We ran DFT-r2SCAN on zinc-blende InP [F-43m] (+1.5% uniaxial strain along [110]) and found that its calculated E$_{g}$^dir is 0.947 eV. Experiment gives unstrained InP (F-43m) a band gap of 1.3 eV (300 K).
We ran SevenNet-l3i5 (machine-learned potential) on cubic Pb$_{2}$TlTaO$_{6}$ [#225] and found that its mean atomic volume is 15.0 A^3/atom.
When orthorhombic MgCd$_{2}$PbO$_{4}$ [#38] is calculated with HSE06@PBE, the calculated energy gap is 1.75 eV.
We ran DFT (LDA) on monoclinic Sn$_{2}$S$_{3}$Se [#8] and found that its mean atomic volume is 22.6 A^3/atom.
When hexagonal TiAl [#187] (-1% (0001) biaxial strain) is calculated with DFT-PBEsol, the mean atomic volume is 16.0 A^3/atom.
When cubic La$_{2}$FeAlO$_{6}$ [#225] (at a pressure of 3 GPa) is calculated with DFT-PBE, the magnetic moment per atom is 0.50 μB/atom.
When vacancy-ordered double perovskite Cs2WCl6 [Fm-3m] is calculated with MACE-MPA-0 (machine-learned potential), the mean atomic volume is 33.8 A^3/atom. As measured, Cs2WCl6 (Fm-3m) has a volume of 29.87 Å³/atom (293 K, diffraction).
When monoclinic CdCr$_{2}$Al$_{2}$O$_{7}$ [#15] is calculated with PBE+U, the calculated gap between occupied and unoccupied bands at the sampled k-points (may overestimate the band gap, reported as 0 below 0.1 eV) is 1.87 eV.
We ran MACE-MPA-0 (machine-learned potential) on trigonal Sr$_{3}$Ti$_{2}$SnO$_{9}$ [#164] and found that its VRH shear modulus G is 95.80 GPa, its modulus of elasticity (Hill average) is 239.9 GPa, its Hill-averaged Poisson ratio is 0.252, its isotropic aggregate V$_{P}$ is 7.315 km/s, its speed of sound (shear waves, polycrystal) is 4.212 km/s and its Debye temperature (elastic) is 596.3 K.
We ran PET-MAD-S 1.6 (machine-learned potential) on quartz (SiO$_{2}$) [#154] (-1% (0001) biaxial strain) and found that its mean atomic volume is 12.4 A^3/atom. When unstrained SiO2 (P3221) is measured, the volume is 12.56 Å³/atom (diffraction).
When trigonal TiSiC$_{2}$ [#156] is calculated with SevenNet-0 (machine-learned potential), the formation energy from the elements is -0.25 eV/atom.
We ran BLYP on rhombohedral SrSc$_{2}$NbO$_{6}$ [#155] (at a pressure of 1.5 GPa) and found that its N(E$_{F}$) is 0.569 states/eV per atom.
We ran PBE+D4 on AlB2-type MgB$_{2}$ [#191] and found that its mean atomic volume is 9.4 A^3/atom. Measurements on MgB2 (P6/mmm) find a volume of 9.68 Å³/atom (diffraction).
We ran DFT-HSE06 on a sheet of Au2Ga2S3Te and found that its calculated energy gap is 0.00 eV.
When 2H-WTe$_{2}$ is calculated with DFT (LDA), the lowest zone-center optical phonon frequency (negative if imaginary) is 26.10 cm^-1.
When trigonal Mo3ReS6Se2 [P3m1, trigonal] ((0001) plane strained biaxially by +3%) is calculated with PBE+D3(BJ) (remark: doubtful), the electronic density of states near the Fermi level (within about 0.4 eV) is 0.294 states/eV per atom.